LaInWO6 in P312 was studied in GAM, where its volume equals 14.8 Å³/atom.
Within HSE, PrCoC2 in Cc is found to have a volume of 12.8 Å³/atom.
gamma-palladium(II) chloride in P21/c was studied in optPBE-vdW, where its volume equals 23.3 Å³/atom. Experiment gives PdCl2 (Pnnm) a volume of 23.33 Å³/atom (diffraction).
InAl5P2As4 in P3m1 was studied in GGA-PBEsol, where its volume equals 22.9 Å³/atom.
RbKCuP in P21/m was studied in GGA-PBEsol, where its volume equals 26.8 Å³/atom.
RbClF in I4/mmm was studied in TM, where its volume equals 24.0 Å³/atom.
Within r²SCAN, MoFe2B4 in Immm (+1% biaxial strain parallel to (001)) is found to have a volume of 8.4 Å³/atom. Measurements on unstrained MoFe2B4 (Immm) find a volume of 8.47 Å³/atom (diffraction).
Within HSE, TaRu in Cmcm is found to have a volume of 16.0 Å³/atom. Measurements on TaRu (P4/mmm) find a volume of 15.37 Å³/atom (diffraction).
GaAlSe3 in Cmc21 (ε_[001] = -1%, uniaxial) was studied in r2SCAN+D3(BJ), where its volume equals 23.1 Å³/atom.
Within r²SCAN, K4LiCuAsP in Cm is found to have a volume of 28.0 Å³/atom.
Within PET-OMAD-S (machine-learned potential), WNi2Si3 in Pmc21 (+1.5% biaxial strain parallel to (100)) is found to have a volume of 12.9 Å³/atom.
ScZn3AlO6 in R3m (-2.25% biaxial strain parallel to (11-20)) was studied in SevenNet-0 (machine-learned potential), where its volume equals 11.4 Å³/atom.
Within LDA, Cs2TeCl4Br2 in I4/mmm is found to have a volume of 29.9 Å³/atom.
Within GGA-PBEsol, UBi2O6 in P-3m1 is found to have a volume of 13.7 Å³/atom.
Ga2SeS in R3m was studied in r2SCAN+rVV10, where its volume equals 23.1 Å³/atom.
Within SevenNet-0 (machine-learned potential), Cd4STe3 in P3m1 is found to have a volume of 33.8 Å³/atom.
Hf4CoP in P4/mcc (ε_[001] = -1.5%, uniaxial) was studied in r²SCAN, where its volume equals 17.6 Å³/atom.
Within r²SCAN, B2 RuGa (-0.75% biaxial strain parallel to (001)) is found to have a volume of 13.4 Å³/atom. When unstrained RuGa (Pm-3m) is measured, the volume is 13.64 Å³/atom (diffraction).
BaHgPb in P63/mmc was studied in GGA-PBEsol, where its volume equals 33.6 Å³/atom.
FeCo6Ni2 in Immm was studied in GGA-PBEsol, where its volume equals 10.5 Å³/atom.
Sc4CSeS2 in P-1 was studied in GGA-PBEsol, where its volume equals 16.6 Å³/atom.
Within r2SCAN+D3(BJ), C4H9N5 in C2/c (-0.5% biaxial strain parallel to (001)) is found to have a volume of 8.4 Å³/atom. In experiments on unstrained C4H9N5 (C2/c), the volume is 8.69 Å³/atom (150 K, diffraction).
Within SCAN, Ti2SnN in P63/mmc is found to have a volume of 14.4 Å³/atom.
Within MACE-MPA-0 (machine-learned potential), gallium niobate in C2/m (+4.5% biaxial strain parallel to (001)) is found to have a volume of 13.8 Å³/atom. Experiment gives unstrained GaNbO4 (C2) a volume of 12.59 Å³/atom (diffraction).
Within GGA-PBEsol, PdAg in Pmmn is found to have a volume of 15.5 Å³/atom.
NbCoNi2Si5 in Imm2 was studied in GFN1-xTB (tight binding), where its volume equals 15.0 Å³/atom.
NaSrRhF6 in P312 (+0.8% biaxial strain in the (0001) plane) was studied in GGA-PBEsol, where its volume equals 15.1 Å³/atom.
Within PET-OMat-S (machine-learned potential), Mg4PtRh in Cmmm is found to have a volume of 17.6 Å³/atom.
Within rVV10, tantalum pentoxide in C2/m (remark: doubtful) is found to have a volume of 14.3 Å³/atom. Experimentally, Ta2O5 (Pmmm) has a volume of 12.73 Å³/atom (diffraction).
Within HSE06+D3, SbSe2 in C2/m (+2% biaxial strain in the (001) plane) is found to have a volume of 29.3 Å³/atom.
Within r²SCAN, In4Ga3P3As4 in R3m (P = 6 GPa) is found to have a volume of 23.1 Å³/atom.
4H-tin disulfide in P63mc was studied in LDA, where its volume equals 21.7 Å³/atom.